Computed values

KAgPtF6 (space group P312) by r²SCAN-L => average volume per atom 17.3 Å³ per atom
BaNi3Cu2 (space group P6/mmm) by PBEsol+DMFT => largest persistent d-electron local moment in the paramagnet 0.204 μB, maximum instantaneous local moment of a d shell 0.966 μB, quasiparticle mass enhancement 1.875
antifluorite dipotassium monoxide by DFT (PBEsol) => lowest optical phonon frequency at Γ (imaginary shown as negative) 155.7 1/cm, average lattice thermal conductivity at 300 K 3.496 W/(m K), isotopically pure lattice thermal conductivity κ_pure at 300 K, averaged over x, y and z 3.508 W/(m K)
InGa2AlAs4 (space group I-42m) by GLLB-SC => theoretical min. direct gap 1.132 eV
Mg2ScTaO6 (space group R3), under biaxial strain of -0.75% in the (0001) plane by HSEsol => theoretical min. direct gap 6.140 eV
CsKAu2F8 (space group Imm2) by HSE06 hybrid DFT (remark: without LO-TO splitting) => highest phonon wavenumber at q = 0 (without LO–TO splitting) 609 1/cm
Sr4AsBiO (space group I4mm) by r²SCAN-L => conduction-band effective mass 0.27 m_e
Au3Cu5 (space group Cmmm), under biaxial strain of +1.2% in the (001) plane by MACE-MPA-0 (machine-learned potential) => E_strained − E_unstrained 1.408 meV/atom, mean in-plane stress (negative in compression) 1.250 GPa
ilmenite-type zinc metatitanate by G0W0+BSE => Eb (lowest direct exciton) 0.536 eV, energy of the lowest optically active exciton 4.885 eV, n_BSE(589 nm) 2.236
TiRu2In (space group Fm-3m) by DFT (PBEsol) => average volume per atom 15.2 Å³ per atom
B2 TiRu by DFT (PBEsol) => density of states N(E) averaged over approximately EF ± 0.2 eV 0.252 states/eV per atom, average electron speed at the Fermi level 7.348 10⁵ m/s
FeCo2NiN (space group P4/mmm) by SevenNet-0 (machine-learned potential) => elastic modulus C44 48.94 GPa, Poisson's ratio (Voigt–Reuss–Hill average) 0.361, polycrystalline longitudinal sound velocity 6.362 km/s, aggregate shear-wave velocity VS 2.968 km/s, θD from elastic constants 456.5 K
IrPt4 (space group I4/m), uniaxial [110] strain of -2% by DFT (PBEsol) (remark: without LO-TO splitting) => highest phonon wavenumber at q = 0 (without LO–TO splitting) 188 1/cm
HfSn2Te6 (space group P-3m1) by rVV10 => lowest optical phonon frequency at Γ (imaginary shown as negative) 13.25 1/cm
YInGaAlN4 (space group Pm) by r2SCAN meta-GGA => theoretical band-gap energy 1.55 eV
Ba2Sn3O8 (space group C2/m), under biaxial strain of +0.75% in the (001) plane by DFT (PBEsol) => average volume per atom 16.2 Å³ per atom
Mg3Ni5PdSb3 (space group Imm2) by r2SCAN meta-GGA => density of states N(E) averaged over approximately EF ± 0.4 eV 0.417 states/eV per atom, Γ-point frequency of the computational cell's topmost phonon branch 292.2 1/cm, excess enthalpy over a mechanical mixture of Fm-3m MgPd2Sb and Fm-3m MgNi2Sb 14.05 meV/atom
Sr2CuO4 (space group I4/mmm), at 16 gigapascals by SCAN+rVV10 => theoretical band-gap energy 0.00 eV
CaCo3B (space group Pm-3m) by r²SCAN+SOC (remark: doubtful: the run may have ended in a false, metastable or unconverged electronic or spin state) => magnetic moment 0.71 Bohr magnetons per atom
Cu2PdZn4 (space group I4/mmm) by r²SCAN+SOC => average volume per atom 14.4 Å³ per atom
L12 MnNi3 (space group Pm-3m), +0.8% biaxial strain in the (001) plane by MACE-MPA-0 (machine-learned potential) => E_strained − E_unstrained 1.269 meV/atom, mean in-plane stress (negative in compression) 2.181 GPa
AgCuAlTe3 (space group P1) by r2SCAN meta-GGA => E_f -0.29 eV atom⁻¹
Na3AlP2 (space group Ibam) by PBE0 => theoretical band-gap energy 2.83 eV
magnesium ditantalate (MgTa2O6) (space group Amm2) by HSE06 hybrid DFT (remark: doubtful) => mh* (harmonic average over directions) 3.062 m_e
SrBi2O4 (space group C2/m), uniaxial [001] strain of -2% by r²SCAN+D3(BJ) => E_strained − E_unstrained 0.568 meV/atom, σ_uniaxial (tensile > 0) -0.549 GPa
KCdSb (space group P6_3/mmc) by DFT (PBEsol) => lowest optical phonon frequency at Γ (imaginary shown as negative) 21.89 1/cm
LaCuSi (space group I-4m2) by r2SCAN meta-GGA => electron-phonon resistivity at 300 K 91.6 uOhm cm
skippenite (Bi2Se2Te), +2.4% shear deformation between [1-100] and [11-20] by rVV10 => theoretical min. direct gap 0.427 eV; vs measured: unstrained Bi2Se2Te (alloy, R-3m): band gap 0.25 eV (ARPES at 10-80 K)
RbInBr6 (space group P1) by DFT (PBEsol) => θD from elastic constants 83.29 K
ScCdPt4 (space group F-43m) by MACE-MPA-0 (machine-learned potential) => polycrystalline longitudinal sound velocity 3.942 km/s, aggregate shear-wave velocity VS 1.849 km/s, θD from elastic constants 237.9 K
InAlPAs (space group Pmm2) by r2SCAN meta-GGA => lowest optical phonon frequency at Γ (imaginary shown as negative) 50.35 1/cm
Lu2In3Ga3N8 (space group P3m1) by HSE06 hybrid DFT => average volume per atom 14.3 Å³ per atom